Simulation summary

With DFT-HSE06, we obtain for ordered K₀.₇₅Rb₀.₂₅LiTe (I4mm, No. 107) an arithmetic mean of the Voigt and Reuss shear moduli of 12.12 GPa, an E<sub>Hill</sub> of 30.27 GPa, a mixing enthalpy with respect to P4/nmm RbLiTe and P4/nmm KLiTe of 2.259 meV atom⁻¹, a Poisson's ratio from the Hill-averaged bulk and shear moduli of 0.248, a longitudinal sound speed in the polycrystalline material of 3.290 km/s and a transverse sound velocity v<sub>t</sub> of the polycrystalline aggregate of 1.903 km/s. Calculations on CsKZn<sub>2</sub>As<sub>2</sub> (P-3m1) with DFT-HSE06 yield a calculated bandgap of 1.04 eV. Calculations on Ag<sub>3</sub>Co<sub>3</sub>Al<sub>2</sub> (Pm) with DFT-PBEsol yield a ρ of 8.415 g/cm^3, a nearest-neighbor distance averaged over all atoms of 2.500 Å and an average distance between Ag and its 13 nearest neighbours of 2.828 Å. With DFT-r2SCAN, we obtain for a neutral vacant Cu site in Pd<sub>6</sub>CuGa (P4/mmm) (32-atom cell, from the pure elements) a formation enthalpy of 1.45 eV. With DFT-HSE06, we obtain for the PtAg<sub>5</sub> (10-10) surface (P-62m) (8.5 Å film) (remark: doubtful: it includes the strain energy of another functional's geometry) a surface energy γ of 0.90 J m⁻². With HSE12, we obtain for Co incorporated on the Fe sublattice in CuFeI<sub>4</sub> (C2) (1 in 6) a calculated largest eigenvalue gap in the neighborhood of the Fermi level of 1.333 eV, a M<sub>tot</sub> per cell of 1 μB and a largest atomic spin magnetic moment of 3.890 μB. Calculations on a free-standing 2D crystal of Ga<sub>2</sub>SeS (Imm2) (1 layer) with DFT-r2SCAN (remark: doubtful) yield a m<sub>e</sub>* of 0.46 m₀. Calculations on N incorporated on the C sublattice in Ge<sub>6</sub>Si<sub>3</sub>C (I-4m2) (1 in 5) with DFT-r2SCAN yield a substitution energy of -0.33 eV. Calculations on Mg<sub>2</sub>Co<sub>3</sub>CuO<sub>8</sub> (R3m) with r2SCAN0 yield a calculated E<sub>gap</sub> (HOMO-LUMO) of 2.273 eV and a largest atomic spin magnetic moment of 0.912 μB. Calculations on the TaPt<sub>2</sub> (001) surface (Pnma) (4.3 Å film) with DFT-HSE06 yield a work function Φ of 4.12 eV. With vdW-DF2, we obtain for Pd substituting for Cu (site 2 of 2) in La2Cu3Ga (Fmmm) (5.56% Pd) a N(E) within ~0.4 eV of E<sub>F</sub> of 0.836 states/eV per atom. With DFT-PBEsol, we obtain for InGaAl₄P₂As₄ (C2/m, No. 12) a ρ of 4.976 g/cm^3, a nearest-neighbor distance averaged over all atoms of 2.571 Å, a unit-cell edge length a of 6.361 Å, a lattice parameter b of 11.49 Å, a lattice constant c of 6.370 Å and a conventional-cell β of 110.3 deg. Calculations on the (100) surface of Np2Ni2In (P4/mbm) (7.0 Å film) with DFT-PBEsol (remark: not the ground state) yield a magnetization M of 1.53 μB per atom. Calculations on Sr<sub>3</sub>Ag<sub>2</sub>In<sub>9</sub> (C2/m) with DFT-r2SCAN yield a unit-cell edge length a of 14.93 Å, a lattice parameter b of 10.74 Å and a lattice constant c of 4.875 Å. With DFT-HSE06, we obtain for the (110) surface of Zr5MoRh4 (P4/mmm) (4.7 Å film) a work function Φ of 3.80 eV. Calculations on CoNi<sub>3</sub>Cu<sub>2</sub> (P3m1) with HISS yield a N(E) within ~0.2 eV of E<sub>F</sub> of 0.190 states/eV per atom and a spin polarization near E<sub>F</sub> of 3.10 %. Calculations on a neutral Mg vacancy in Ba2Mg2Sb2O (P63/mmc) (42-atom cell) with DFT-r2SCAN (remark: doubtful: the moment doesn't fit the electron count, so bands are partly filled on this k-mesh) yield a calculated largest eigenvalue gap in the neighborhood of the Fermi level of 0.982 eV and a calculated E<sub>gap</sub> (HOMO-LUMO) of 0.000 eV. Calculations on the (100) surface of Pt4Cu5 (I4/mmm) (3.9 Å film) with DFT-HSE06 (remark: doubtful) yield a N(E) within ~0.2 eV of E<sub>F</sub> of 0.404 states/eV per atom. With DFT-HSE06, we obtain for a neutral Si vacancy (site 2 of 6) in Si5C (P-4m2) (48-atom cell) (remark: doubtful) a N(E) within ~0.4 eV of E<sub>F</sub> of 0.092 states/eV per atom. With DFT-r2SCAN, we obtain for the TiVGe (001) surface (P4/nmm) (7.0 Å film) a magnetization M of 0.51 μB per atom. Calculations on K<sub>2</sub>PtI<sub>4</sub> (P4/mmm) with B3LYP (remark: doubtful: the k-points may have missed a band edge, or a crossing of bands) yield a calculated bandgap of 2.54 eV. With CAM-B3LYP, we obtain for FrCuCl3 (C2/c) (remark: doubtful) a calculated largest eigenvalue gap in the neighborhood of the Fermi level of 5.733 eV. With DFT-r2SCAN, we obtain for a neutral As-on-Sb antisite (next to 5 In and 1 Sb) in In<sub>3</sub>AsSb<sub>2</sub> (Cm) (24-atom cell) a N(E) within ~0.4 eV of E<sub>F</sub> of 0.323 states/eV per atom. With DFT-HSE06, we obtain for TaAu2Cu (P4/mmm) a calculated bandgap of 0.00 eV. With AM05, we obtain for Zr2TiNi (P4mm) an E<sub>f</sub> of -0.19 eV atom⁻¹. Calculations on the (010) surface of MnCu2Zn6 (C2/m) (5.7 Å film) with PBEsol+DMFT (remark: not the ground state) yield a largest lasting magnetic moment of any d shell in the paramagnetic regime of 3.557 μB and a maximum equal-time d-shell moment of 3.656 μB. Calculations on CdHg4S2Te3 (Cm) with DFT-HSE06 yield a calculated bandgap of 0.00 eV. Calculations on Zr<sub>2</sub>S (P6<sub>3</sub>/mmc) with DFT-HSE06 yield a N(E) within ~0.4 eV of E<sub>F</sub> of 0.348 states/eV per atom. Calculations on SrSc2S4 (Cmcm) with DFT-r2SCAN yield a volume of 21.8 Å³/atom. Experiment gives SrSc2S4 (Pnma) a volume of 21.44 Å³/atom (diffraction). With DFT-PBEsol, we obtain for Ag incorporated on the Fe sublattice in Rb<sub>2</sub>FeSe<sub>2</sub>O<sub>6</sub> (R-3m) (1 in 4) a substitution energy of -0.02 eV. With DFT-r2SCAN, we obtain for MgZnO<sub>2</sub> (Pm) a unit-cell edge length a of 5.153 Å, a lattice parameter b of 6.511 Å and a lattice constant c of 5.637 Å. With MS1, we obtain for a neutral vacant Ge site in Na<sub>2</sub>CdGeO<sub>4</sub> (I-4) (40-atom cell, from the pure elements) (remark: doubtful: it includes the strain energy of another functional's geometry) a formation enthalpy of 10.83 eV.